Simulation summary

[r²SCAN+rVV10] scheelite-type YVO4, vanadium-site Li (Li_{V}), 1 of 8 replaced: total spin moment ms of the cell = 4 μ_B, largest on-site spin moment = 0.773 μ_B
[r²SCAN+SOC] InAl2PSb2 in P3m1, (11-20) slab, 4.3 Å thick: calculated smallest valence-to-conduction band gap at the same k-point = 1.921 eV
[HSE06] Pb2Cd2S3Te in Pm, neutral Te-on-S antisite (site 2 of 3), 32-atom cell: calculated widest band gap in the vicinity of the Fermi level = 1.449 eV, calculated E_gap (HOMO-LUMO) = 1.449 eV
[r²SCAN+D3(BJ)] ordered Zr0.5Ti0.5Te2 in C2/m, 2D form, number of layers: 2 (remark: doubtful: two programs disagree under rev-vdW-DF2): cleavage energy = 0.39 J m⁻²
[r2SCAN] MoPt2Si3 in Pmc21: a = 3.485 Å, b-axis lattice constant = 9.207 Å, lattice parameter c = 5.503 Å; vs experiment: a = 3.484, b = 9.151, c = 5.482 Å (293 K, diffraction, on the paper's own axes)
[optB88-vdW] Sb2STe2 in Cm, neutral vacant S site (Va_{S}) (6-fold site), 30-atom supercell, referenced to the pure elements (remark: doubtful: it includes the strain energy of another functional's geometry): defect formation enthalpy ΔHf = 2.22 eV
[PBEsol] Pb5SnS6 in P2/m, (110) slab, 3.6 Å thick: γ_surf = 0.53 J m⁻²
[vdW-DF-cx] Pd8AuIn2 in C2/m, (001) slab, 12.1 Å thick: D(E) averaged from about 0.2 eV below to about 0.2 eV above EF = 0.625 states/eV per atom
[HSE06] Rb2PdH4 in I4/mmm, (100) surface, 12.0 Å film: calculated band gap = 3.72 eV
[PBEsol] CaEuFe4Si4 in Cmmm: ΔH_mix relative to CaFe2Si2 (I4/mmm) and EuFe2Si2 (I4/mmm) = 4.501 meV/atom, Poisson's ratio (Hill) = 0.292, longitudinal wave velocity of the polycrystalline aggregate = 5.829 km/s, transverse wave speed cT in a polycrystalline solid = 3.159 km/s, elastic Debye temperature θD = 425.9 K
[MS2] Pd5Al3 in P63/mcm (remark: doubtful: the average over energy may be far from the value at the Fermi level itself, and can even change the other way): D(E) averaged from about 0.4 eV below to about 0.4 eV above EF = 0.331 states/eV per atom
[SCAN+rVV10] Ga6PSb5 in P3m1, neutral vacant Sb site (Va_{Sb}) (site 2 of 5), 36-atom supercell, referenced to the pure elements (remark: doubtful: it includes the strain energy of another functional's geometry): defect formation enthalpy ΔHf = 2.90 eV